{"compound": "InGa3TeSe3", "space_group": "P3m1", "method": "PET-OMat-S+D3(BJ) (machine-learned potential)", "enthalpy of formation [eV/atom]": -0.43}
{"compound": "silica", "space_group": "I41/amd", "system": "+4.5% biaxial strain in the (100) plane, other dimensions held", "lab value": "unstrained SiO2 (P42/mnm): highest zone-centre phonon 966.2 cm⁻¹ (Raman)", "method": "GGA-PBEsol", "remark": "without LO-TO splitting", "highest Γ-point phonon frequency [1/cm]": 892}
{"compound": "Sr2LaRuO6", "space_group": "R-3", "system": "-1.5% biaxial strain in the (11-20) plane", "method": "vdW-DF", "net magnetic moment μ [μ_B/atom]": 0.30}
{"compound": "Ba2TiPbO6", "space_group": "P4/mmm", "system": "at 5 GPa", "method": "GGA-PBE", "volume change [%]": -3.619}
{"compound": "barium hexaboride", "space_group": "Pm-3m", "method": "r²SCAN", "bulk modulus [GPa]": 149}
{"compound": "TlGaTi2S6", "space_group": "Pmm2", "system": "+1.6% biaxial strain in the (001) plane", "method": "GGA-PBEsol", "cell length a [Å]": 4.860}
{"compound": "CdI2-type platinum diselenide", "system": "+1.5% biaxial strain in the (0001) plane", "lab value": "unstrained PtSe2 (P-3m1): volume 20.18 Å³/atom (diffraction)", "method": "optB88-vdW", "volume per atom [Å³ per atom]": 21.9}
{"compound": "Si4GeSn3", "space_group": "Cm", "system": "+2% uniaxial strain along [100]", "method": "GGA-PBEsol", "volume per atom [Å³ per atom]": 25.6}
{"compound": "Ni8GeSi3", "space_group": "Imm2", "method": "GGA-PBE", "calculated E_gap [eV]": 0.00}
{"compound": "LaCeCu2Sn2", "space_group": "P-3m1", "system": "+3% biaxial strain in the (11-20) plane", "method": "GGA-PBEsol", "net magnetic moment μ [μ_B/atom]": 0.15}
{"compound": "HfTe2", "space_group": "Fd-3m", "method": "DFT-LDA", "density [g/cm3]": 8.381, "mean distance to the closest neighbouring atom [Å]": 2.842, "cell length a [Å]": 11.12, "average of the 6 shortest interatomic distances from the Hf site [Å]": 2.842}
{"compound": "Ba2FeMoSe6", "space_group": "I4/m", "method": "HSE", "remark": "doubtful", "net magnetic moment μ [μ_B/atom]": 0.20}
{"compound": "LiBTe2", "space_group": "R3m", "method": "GGA-PBE", "enthalpy of formation [eV/atom]": 0.03}
{"compound": "Sn2Ge2S4TeSe3", "system": "freestanding sheet, +0.8% biaxial strain in its plane", "method": "HSE03", "remark": "doubtful: the step to a band edge, which was taken from another method's bands, may not hold here", "calculated E_gap [eV]": 0.00}
{"compound": "LiKBr2", "space_group": "P4/mmm", "method": "GGA-PBE", "harmonic average of the effective mass of holes over crystal directions [m0]": 2.463}
{"compound": "Mg4Zn3O7", "space_group": "R-3m", "method": "rigid-ion Morse (force field)", "frequency of the lowest Γ-point optical mode (negative values denote imaginary frequencies) [1/cm]": 83.71}